First-principles data

Calculations on vanadium tantalum niobium carbide (V3TaNb2C6) (space group P-6) with DFT-PBE yield a volume of 11.4 Å³/atom.

In the lab, SnSSe (alloy, P-3m1) shows a band gap of 1.59 eV (nanostructure, diffuse reflectance). With r2SCAN+D3(BJ), we obtain for Janus SnSSe a computed band gap of 1.04 eV.

Calculations on zinc-blende SiGe (space group F-43m) (+2% uniaxial strain along [111]) with DFT-r2SCAN yield a lowest optical phonon at the zone centre (negative if imaginary) of 403.0 cm⁻¹.

Calculations on Zn3S2Se (space group P3m1) with Stillinger-Weber (force field) yield a lowest optical phonon at the zone centre (negative if imaginary) of 78.95 cm⁻¹.

With DFT-PBEsol, we obtain for lead aluminum zirconium oxide (PbAl2ZrO6) (space group R32) a hole mass (harmonic mean over directions) of 1.232 m_e.

In the lab, unstrained MnPS3 (monoclinic layered, antiferromagnetic, C2/m) shows an ordered moment of 4.43 μB (for Mn, neutron powder diffraction). With r2SCAN+rVV10, we obtain for manganese thiophosphate (space group C2/m) (ε_[010] = +1.5%, uniaxial) a largest spin moment on one atom of 4.382 μB, an energy relative to the unstrained cell of 1.367 meV/atom and a uniaxial stress, positive in tension of 1.452 GPa.

Calculations on ordered In2S1.5Se1.5 (space group P2/m) (under biaxial strain of -1.5% in the (001) plane) with PBE+D3(BJ) yield a volume of 23.7 Å³/atom.

With DFT-PBE, we obtain for the Ho-Co-Pb compound Ho5CoPb3 (space group P6_3/mcm) a volume of 26.7 Å³/atom.

With DFT-PBE, we obtain for hafnium tungsten oxide (HfWO5) (space group I4mm) (under an applied pressure of 2.5 GPa) a volume of 19.2 Å³/atom.

With DFT-PBEsol, we obtain for LiMn6In3Sb3 (space group P-6m2) a density of states within about 0.4 eV of the Fermi level of 0.676 states/eV per atom, a spin polarisation near the Fermi level of -24.20 % and a largest spin moment on one atom of 2.307 μB.

Calculations on PbHfO2S (space group P4/mmm) (at 6 GPa) with DFT-PBE yield a computed smallest direct gap of 1.467 eV.

In experiments on HoAuSn (F-43m), the volume is 24.22 Å³/atom (diffraction). With DFT-PBEsol, we obtain for HoAuSn (space group F-43m) a volume of 24.7 Å³/atom.

Calculations on ordered Si0.5Ge2.5N4 (space group Pm) (+1.6% (001) biaxial strain, out-of-plane dimension fixed) with DFT-r2SCAN yield an energy relative to the unstrained cell of 8.620 meV/atom and a mean in-plane stress, positive in tension of 7.358 GPa.

Calculations on strontium titanium ruthenium oxide (Sr2TiRuO6) (space group P4/mmm) (at the lattice parameters of Sr2HfRuO6) with DFT (LDA) yield a density of states within about 0.2 eV of the Fermi level of 0.410 states/eV per atom and a largest spin moment on one atom of 0.000 μB.

With GW (G0W0@PBE), we obtain for TiGeO4 (space group Cmmm) a computed smallest direct gap of 2.737 eV.

With revPBE, we obtain for cadmium chromium selenide (CdCrSe2) (space group R3m) (remark: doubtful: it includes the strain energy of another functional's geometry) a formation energy of -0.36 eV/atom.

Calculations on the Nb-Al compound NbAl5 (space group R-3c) with DFT-PBE yield a density of states within about 0.4 eV of the Fermi level of 0.297 states/eV per atom.

Experimentally, PbSe0.5Te0.5 (alloy, Fm-3m) has a band gap of 0.3 eV (300 K, optical gap). Calculations on Pb2SeTe (space group P3m1) with r2SCANh yield a computed smallest direct gap of 1.786 eV.

Calculations on an isolated sheet of tantalum disulphide (at the lattice parameters of TaSe2) with DFT-PBE yield a work function of 5.23 eV.

Calculations on potassium sodium nickel oxide (K3Na3NiO4) (space group P6_3mc) with PBE+U yield a formation energy of -1.32 eV/atom.

As measured, Ir (Fm-3m) has a density of 22.6 g/cm³ (fcc, 293 K) and a = 3.839 Å (fcc, synthetic). Calculations on fcc Ir (space group Fm-3m) with DFT-PBE yield a density of 22.09 g/cm³, a mean distance to the nearest neighbour of 2.734 Å, a lattice constant a of 3.866 Å and a mean distance from the Ir site to its 12 nearest neighbours of 2.734 Å.

With PBEsol+D3(BJ), we obtain for In8TeSSe6 (space group R3m) (remark: doubtful: the gap is so narrow that the bands may be inverted) a hole mass (harmonic mean over directions) of 0.104 m_e.

With DFT-PBE, we obtain for NiLiP3O9 (space group R3) a magnetic moment of 0.14 μB/atom.

Calculations on an isolated sheet of ordered AlSe0.5S0.5 (in-plane εxx = εyy = +3%) with DFT (LDA) yield an energy relative to the unstrained cell of 15.74 meV/atom and a mean in-plane stress, positive in tension of 2.819 N/m.

With DFT-PBEsol, we obtain for perovskite TaSrNO2 (under biaxial strain of -2.4% in the (001) plane) a volume of 12.4 Å³/atom.

With DFT-PBEsol, we obtain for dialuminum triselenide (space group R-3c) (at the lattice parameters of Al2S3) an electron effective mass of 0.34 m_e.

Calculations on Mo2W2S7Se (space group P3m1) (under biaxial strain of -0.5% in the (0001) plane) with GFN1-xTB (tight binding) yield a hole mass (harmonic mean over directions) of 0.820 m_e, an energy relative to the unstrained cell of 0.569 meV/atom and a mean in-plane stress, positive in tension of -1.055 GPa.

Calculations on NbW2MoSe8 (space group Pmm2) (-3% uniaxial strain along [001]) with PBE+D3(BJ) yield a longest distance from Se to its first shell of neighbours of 2.567 Å and a mean transverse strain of 0.579 %.

With DFT-r2SCAN, we obtain for gold lanthanum oxide (AuLaO2) (space group P6_3/mmc) a computed band gap of 2.83 eV.

Calculations on the Sc-Ni-Al compound ScNi5Al7 (space group Imm2) with DFT-PBE yield a largest spin moment on one atom of 0.000 μB.

Calculations on Pd6GeBi (space group R-3m) (+3% biaxial strain in the (0001) plane, other dimensions held) with DFT-PBE yield a density of states within about 0.2 eV of the Fermi level of 0.613 states/eV per atom, an energy relative to the unstrained cell of 24.01 meV/atom and a mean in-plane stress, positive in tension of 7.297 GPa.

With DFT-r2SCAN, we obtain for an isolated sheet of BiSbI6 (in-plane εxx = εyy = +1.6%) an electron affinity of 4.03 eV.